DFT results

With HSE06, we obtain for MgZrO3 (#148) a computed minimum vertical gap between the valence and conduction bands of 6.24 eV and a computed fundamental gap including spin–orbit effects of 6.22 eV.

Calculations on α-SrSiO3 with HSE06 with spin-orbit coupling where it matters, over all directions yield an electron effective mass of 0.47 mₑ.

With HSE06, we obtain for Nb2MoO8 (#1) a computed minimum vertical gap between the valence and conduction bands of 3.98 eV, a volumetric mass density of 4.43 g/cm3 and an E_hull (compound itself excluded from the hull) of 10 meV per atom.

With r2SCAN, we obtain for a neutral nitrogen vacancy (VN) in Ta3Cr3N (#227) (in the nitrogen-rich limit) a ΔEf of 3.48 eV.

Calculations on Sc2Nb3Si3 (#38) with r2SCAN+rVV10 yield an incompressibility of 150 GPa.

With r2SCAN+rVV10, we obtain for a neutral tellurium vacancy (VTe) in ZnGaSbTe (#160) a change in net magnetic moment per vacancy of 0.00 μ_B.

Calculations on olivine-type MgAl2S4 with HSE06 yield a computed minimum vertical gap between the valence and conduction bands of 4.06 eV. In the lab, it shows a band gap of 4.33 eV (single crystal, 13 K, optical absorption).

With r2SCAN+rVV10, we obtain for Nb7Fe6 (R-3m) a volumetric mass density of 8.45 g/cm3, an E_hull (compound itself excluded from the hull) of 10 meV per atom, a cohesive energy of the solid of 5.94 eV atom⁻¹ and an electronic DOS g(EF) of 0.73 per eV per atom.

Calculations on Mn4Ge (I4/m) with r2SCAN yield a volumetric mass density of 6.82 g/cm3, a cohesive energy of the solid of 3.49 eV atom⁻¹ and an electronic DOS g(EF) of 0.438 per eV per atom.

With r2SCAN, we obtain for a cubic BAs(331) slab (#216) (remark: may be polar) a surface energy γ of 1.90 J m-2.

With r2SCAN+rVV10, we obtain for K16PbSi7Se8S16 (Cm) a magnetization M of 0.00 μB/atom.

Calculations on Li12Pa3IrSe16 (#1) with r2SCAN yield a computed energy gap of 0.17 eV.

Calculations on zinc-blende GaBi (F-43m) with RPA on RPBE's orbitals, for r2SCAN+rVV10's lowest face yield a γ_RPA of 0.53 J m-2.

With r2SCAN, we obtain for NaLaPdO3 (#12) a volumetric mass density of 6.18 g/cm3, an E_hull (compound itself excluded from the hull) of 40 meV per atom and a cohesive energy of the solid of 5.08 eV atom⁻¹.

Calculations on interstitial copper (Cu(i)) in V2SiO7 (#205) with r2SCAN yield an interstitial copper binding energy of -1.41 eV, a relaxation volume of one Cu interstitial of 4.8 Å3 and a M_tot(host cell + one Cu atom) − M_tot(host cell) of 1 μ_B.

With G0W0 from r2SCAN (with r2SCAN's spin-orbit coupling added), we obtain for Ag4Bi2O5 (#52) a computed smallest direct gap from G0W0 with spin-orbit coupling of 2.73 eV and a lowest direct bandgap relative to the fundamental bandgap (one-shot GW with spin-orbit interaction) of 0.03 eV.

Calculations on CuC6O4N6H4 (#14) with HSE06 yield a computed energy gap of 4.30 eV.

Calculations on a LaPd2Ga(100) slab (#62) with PBEsol yield a surface energy γ of 1.27 J m-2.

With r2SCAN+rVV10, we obtain for a neutral cadmium vacancy (VCd) in Cd2TeSe (#115) (in the cadmium-rich limit) a ΔEf of 2.92 eV.

With r2SCAN, we obtain for the (11-20) surface of Sc4Pd3In (R-3m) a surface energy γ of 1.18 J m-2.

Calculations on Tm6Fe2Tl (#71) with r2SCAN yield an incompressibility of 59 GPa.

With r2SCAN, we obtain for a V5Ge3B(10-10) slab (#193) a workfunction of 4.72 eV.

With r2SCAN+rVV10, averaged at 300 K, we obtain for breyite (CaSiO3) an average effective mass of holes of 3.11 mₑ.

Calculations on a Mn10Pb3Sn3(10-12) slab (#189) with r2SCAN yield a workfunction of 4.13 eV.